Calculations on NaB2NbO6 in R-3, #148 with PBEsol yield a VRH shear modulus G of 38.10 GPa, a Young's modulus (Voigt–Reuss–Hill average) of 93.59 GPa, an elastic stiffness coefficient c11 of 198.7 GPa, an elastic stiffness coefficient c12 of 17.21 GPa and an elastic stiffness coefficient c13 of 20.94 GPa.
Calculations on BeMg2CdTe4 in Cm, #8 with PET-OMAD-S (machine-learned potential) yield a VRH shear modulus G of 15.01 GPa, a Young's modulus (Voigt–Reuss–Hill average) of 40.04 GPa, a highest zone-center phonon frequency of the computed cell of 433.9 1/cm, an enthalpy of mixing ΔH_mix from the Cm end members BeCd3Te4 and BeMg3Te4 of 2.415 meV per atom, a Poisson's ratio (Hill) of 0.334 and a longitudinal sound velocity vl (polycrystalline) of 3.598 km/s.
With PET-MAD-S 1.6 (machine-learned potential), we obtain for Cd4S2SeTe in I-42m, #121 a VRH shear modulus G of 14.51 GPa, a Young's modulus (Voigt–Reuss–Hill average) of 39.69 GPa, an elastic stiffness coefficient c11 of 61.38 GPa, an elastic stiffness coefficient c12 of 44.43 GPa, an elastic stiffness coefficient c13 of 44.64 GPa and an elastic stiffness coefficient c33 of 59.93 GPa.
With PBEsol, we obtain for NaRa2O6I in Fm-3m a VRH shear modulus G of 46.41 GPa, a Young's modulus (Voigt–Reuss–Hill average) of 117.0 GPa, an elastic stiffness coefficient c11 of 139.1 GPa, an elastic stiffness coefficient c12 of 52.47 GPa and an elastic stiffness coefficient c44 of 48.60 GPa.
Calculations on ScAl2N3 in Imm2, #44 with PET-OMat-S (machine-learned potential) yield a VRH shear modulus G of 76.97 GPa, a Young's modulus (Voigt–Reuss–Hill average) of 200.3 GPa, a Poisson's ratio (Hill) of 0.301, a longitudinal sound velocity vl (polycrystalline) of 9.076 km/s, an aggregate shear-wave velocity VS of 4.843 km/s and a Debye temperature from elastic constants of 705.8 K.
With PBEsol, we obtain for CaAgSb in P63mc, #186 a VRH shear modulus G of 32.71 GPa, a Young's modulus (Voigt–Reuss–Hill average) of 82.64 GPa, an elastic stiffness coefficient c11 of 114.0 GPa, an elastic stiffness coefficient c12 of 58.29 GPa, an elastic stiffness coefficient c13 of 29.79 GPa and an elastic stiffness coefficient c33 of 78.91 GPa.
With MACE-MPA-0 (machine-learned potential), we obtain for Ti4SiGe3Te4 in I-42m, #121 a VRH shear modulus G of 70.10 GPa, a Young's modulus (Voigt–Reuss–Hill average) of 163.3 GPa, a highest zone-center phonon frequency of the computed cell of 287.8 1/cm, a Poisson's ratio (Hill) of 0.165, a longitudinal sound velocity vl (polycrystalline) of 5.053 km/s and an aggregate shear-wave velocity VS of 3.202 km/s.
Calculations on La2Sc3In2N7 in R3m, #160 with MACE-MPA-0 (machine-learned potential) yield a VRH shear modulus G of 85.42 GPa, a Young's modulus (Voigt–Reuss–Hill average) of 217.5 GPa, an elastic stiffness coefficient c11 of 271.6 GPa, an elastic stiffness coefficient c12 of 97.46 GPa, an elastic stiffness coefficient c13 of 100.8 GPa and an elastic stiffness coefficient c33 of 298.7 GPa.
With PET-OMat-S (machine-learned potential), we obtain for Rb2CaMgAs2 in P-4m2, #115 a VRH shear modulus G of 13.95 GPa, a Young's modulus (Voigt–Reuss–Hill average) of 34.47 GPa, an elastic stiffness coefficient c11 of 50.31 GPa, an elastic stiffness coefficient c12 of 9.22 GPa, an elastic stiffness coefficient c13 of 11.68 GPa and an elastic stiffness coefficient c33 of 32.64 GPa.
Calculations on Ga2Al2AsSb3 in P3m1, #156 with PET-MAD-S 1.6 (machine-learned potential) yield a VRH shear modulus G of 30.51 GPa, a Young's modulus (Voigt–Reuss–Hill average) of 76.81 GPa, an elastic stiffness coefficient c11 of 95.89 GPa, an elastic stiffness coefficient c12 of 35.02 GPa, an elastic stiffness coefficient c13 of 24.85 GPa and an elastic stiffness coefficient c33 of 117.1 GPa.
Calculations on Sc7GaN8 in P4/mmm, #123 with PBEsol yield a VRH shear modulus G of 157.9 GPa, a Young's modulus (Voigt–Reuss–Hill average) of 379.5 GPa, an elastic stiffness coefficient c11 of 428.8 GPa, an elastic stiffness coefficient c12 of 86.01 GPa, an elastic stiffness coefficient c13 of 118.1 GPa and an elastic stiffness coefficient c33 of 405.7 GPa.
Calculations on Ba4MgCd in P4/mmm, #123 with SevenNet-0 (machine-learned potential) yield a VRH shear modulus G of 5.71 GPa, a Young's modulus (Voigt–Reuss–Hill average) of 14.95 GPa, an elastic stiffness coefficient c11 of 22.78 GPa, an elastic stiffness coefficient c12 of 7.09 GPa, an elastic stiffness coefficient c13 of 9.25 GPa and an elastic stiffness coefficient c33 of 21.25 GPa.
With PBEsol, we obtain for In4GaN5 in I-4, #82 a VRH shear modulus G of 60.17 GPa, a Young's modulus (Voigt–Reuss–Hill average) of 158.5 GPa, an elastic stiffness coefficient c11 of 208.7 GPa, an elastic stiffness coefficient c12 of 101.4 GPa, an elastic stiffness coefficient c13 of 122.1 GPa and an elastic stiffness coefficient c33 of 189.1 GPa.
With PBEsol, we obtain for Cd2Hg4Se3S3 in P1, #1 a VRH shear modulus G of 14.95 GPa, a Young's modulus (Voigt–Reuss–Hill average) of 41.16 GPa, a highest zone-center phonon frequency of the computed cell of 275.1 1/cm, an enthalpy of mixing ΔH_mix from the Cmc21 end members CdHg2S3 and CdHg2Se3 of -0.748 meV per atom, a Poisson's ratio (Hill) of 0.376 and a longitudinal sound velocity vl (polycrystalline) of 3.278 km/s.
Calculations on Y2Si2O7 in Fd-3m with MACE-MPA-0 (machine-learned potential) yield a VRH shear modulus G of 118.8 GPa, a Young's modulus (Voigt–Reuss–Hill average) of 302.9 GPa, an elastic stiffness coefficient c11 of 406.9 GPa, an elastic stiffness coefficient c12 of 133.2 GPa, an elastic stiffness coefficient c44 of 108.1 GPa and a Poisson's ratio (Hill) of 0.275. Measurements on Y2Si2O7 (C2/m) find a shear modulus of 65 GPa, a Young's modulus of 170 GPa and a Poisson's ratio of 0.32.
Calculations on NiGeO3 in R-3, #148 with MACE-MPA-0 (machine-learned potential) yield a VRH shear modulus G of 99.59 GPa, a Young's modulus (Voigt–Reuss–Hill average) of 257.5 GPa, an elastic stiffness coefficient c11 of 368.8 GPa, an elastic stiffness coefficient c12 of 149.8 GPa, an elastic stiffness coefficient c13 of 123.8 GPa and an elastic stiffness coefficient c33 of 335.4 GPa.
Calculations on RbY2TlSe4 in P-6m2 with PET-MAD-S 1.6 (machine-learned potential) yield a VRH shear modulus G of 23.83 GPa, a Young's modulus (Voigt–Reuss–Hill average) of 59.25 GPa, an elastic stiffness coefficient c11 of 73.76 GPa, an elastic stiffness coefficient c12 of 22.04 GPa, an elastic stiffness coefficient c13 of 21.66 GPa and an elastic stiffness coefficient c33 of 67.77 GPa.
Calculations on Mg2AuAlTe4 in I-42m with PET-OMAD-S (machine-learned potential) yield a VRH shear modulus G of 13.70 GPa, a Young's modulus (Voigt–Reuss–Hill average) of 37.18 GPa, an elastic stiffness coefficient c11 of 54.74 GPa, an elastic stiffness coefficient c12 of 38.10 GPa, an elastic stiffness coefficient c13 of 37.48 GPa and an elastic stiffness coefficient c33 of 55.11 GPa.
With PBEsol, we obtain for RbBaSb in P63/mmc, #194 a VRH shear modulus G of 15.55 GPa, a Young's modulus (Voigt–Reuss–Hill average) of 38.38 GPa, an elastic stiffness coefficient c11 of 46.61 GPa, an elastic stiffness coefficient c12 of 20.92 GPa and an elastic stiffness coefficient c13 of 10.34 GPa.
With SevenNet-l3i5 (machine-learned potential), we obtain for In2SnBr2I2 in C2/m, #12 a VRH shear modulus G of 3.71 GPa, a Young's modulus (Voigt–Reuss–Hill average) of 9.87 GPa, a Poisson's ratio (Hill) of 0.331, a longitudinal sound velocity vl (polycrystalline) of 1.815 km/s, an aggregate shear-wave velocity VS of 0.912 km/s and a Debye temperature from elastic constants of 88.61 K.
Calculations on CsLiTe in P-6m2, #187 with PBEsol+D3(BJ) yield a VRH shear modulus G of 13.80 GPa, a Young's modulus (Voigt–Reuss–Hill average) of 34.23 GPa, an elastic stiffness coefficient c11 of 42.35 GPa, an elastic stiffness coefficient c12 of 16.41 GPa and an elastic stiffness coefficient c13 of 11.17 GPa.
Calculations on ScNbO4 in F-43m with SevenNet-0+D3(BJ) (machine-learned potential) yield a VRH shear modulus G of 9.44 GPa, a Young's modulus (Voigt–Reuss–Hill average) of 27.14 GPa, an elastic stiffness coefficient c11 of 79.46 GPa, an elastic stiffness coefficient c12 of 67.76 GPa, an elastic stiffness coefficient c44 of 13.02 GPa and a Poisson's ratio (Hill) of 0.437.
Calculations on BaAs2 in P21/m, #11 with MACE-MPA-0 (machine-learned potential) (remark: doubtful: it relaxed to a cell whose proportions differ from the given one's by over 8%) yield a VRH shear modulus G of 12.71 GPa, a Young's modulus (Voigt–Reuss–Hill average) of 33.42 GPa, a Poisson's ratio (Hill) of 0.315, a longitudinal sound velocity vl (polycrystalline) of 2.981 km/s, an aggregate shear-wave velocity VS of 1.550 km/s and a Debye temperature from elastic constants of 166.1 K.
With PET-MAD-S 1.6+D3(BJ) (machine-learned potential), we obtain for HfZrRh2P2 in R3m, #160 a VRH shear modulus G of 53.67 GPa, a Young's modulus (Voigt–Reuss–Hill average) of 143.3 GPa, an elastic stiffness coefficient c11 of 221.3 GPa, an elastic stiffness coefficient c12 of 110.7 GPa, an elastic stiffness coefficient c13 of 102.8 GPa and an elastic stiffness coefficient c33 of 227.2 GPa.
Calculations on MgLa3N in Pm-3m, #221 with HSE06 yield a VRH shear modulus G of 36.28 GPa, a Young's modulus (Voigt–Reuss–Hill average) of 90.04 GPa, an elastic stiffness coefficient c11 of 107.9 GPa, an elastic stiffness coefficient c12 of 32.95 GPa, an elastic stiffness coefficient c44 of 35.50 GPa and a Poisson's ratio (Hill) of 0.241.
Calculations on Pd3RhCo6 in Amm2, #38 with PET-OMat-S (machine-learned potential) yield a VRH shear modulus G of 82.37 GPa, a Young's modulus (Voigt–Reuss–Hill average) of 213.6 GPa, a highest zone-center phonon frequency of the computed cell of 236.4 1/cm, an enthalpy of mixing ΔH_mix from the I4/mmm end members Rh2Co3 and Pd2Co3 of 15.88 meV per atom, a Poisson's ratio (Hill) of 0.296 and a longitudinal sound velocity vl (polycrystalline) of 5.284 km/s.
Calculations on Sr4Ag in Pm-3m, #221 with PET-OMat-S (machine-learned potential) yield a VRH shear modulus G of 9.10 GPa, a Young's modulus (Voigt–Reuss–Hill average) of 23.00 GPa, an elastic stiffness coefficient c11 of 29.68 GPa, an elastic stiffness coefficient c12 of 9.45 GPa, an elastic stiffness coefficient c44 of 8.49 GPa and a Poisson's ratio (Hill) of 0.263.
Calculations on LaY3O4F4 in I4mm, #107 with SevenNet-l3i5+D3(BJ) (machine-learned potential) yield a VRH shear modulus G of 43.38 GPa, a Young's modulus (Voigt–Reuss–Hill average) of 116.1 GPa, a highest zone-center phonon frequency of the computed cell of 594.9 1/cm, a Poisson's ratio (Hill) of 0.338, a longitudinal sound velocity vl (polycrystalline) of 5.774 km/s and an aggregate shear-wave velocity VS of 2.855 km/s.
With SevenNet-l3i5 (machine-learned potential), we obtain for CaPd5Si in P4/mmm, #123 a VRH shear modulus G of 41.38 GPa, a Young's modulus (Voigt–Reuss–Hill average) of 111.5 GPa, an elastic stiffness coefficient c11 of 168.2 GPa, an elastic stiffness coefficient c12 of 109.3 GPa, an elastic stiffness coefficient c13 of 92.62 GPa and an elastic stiffness coefficient c33 of 167.8 GPa.
Calculations on SrCa2Cd3Se6 in C2 with PET-OMat-S+D3(BJ) (machine-learned potential) yield a VRH shear modulus G of 27.26 GPa, a Young's modulus (Voigt–Reuss–Hill average) of 70.38 GPa, a highest zone-center phonon frequency of the computed cell of 214.6 1/cm, a Poisson's ratio (Hill) of 0.291, a longitudinal sound velocity vl (polycrystalline) of 4.120 km/s and an aggregate shear-wave velocity VS of 2.237 km/s.
With PBEsol, we obtain for LaCu3Al2 in P6/mmm, #191 a VRH shear modulus G of 43.23 GPa, a Young's modulus (Voigt–Reuss–Hill average) of 113.4 GPa, an elastic stiffness coefficient c11 of 134.7 GPa, an elastic stiffness coefficient c12 of 75.66 GPa, an elastic stiffness coefficient c13 of 74.61 GPa and an elastic stiffness coefficient c33 of 195.5 GPa.
With EAM (force field), we obtain for W10AgAu in C2/m a VRH shear modulus G of 121.0 GPa, a Young's modulus (Voigt–Reuss–Hill average) of 315.3 GPa, a Poisson's ratio (Hill) of 0.303, a longitudinal sound velocity vl (polycrystalline) of 4.867 km/s, an aggregate shear-wave velocity VS of 2.587 km/s and a Debye temperature from elastic constants of 338.7 K.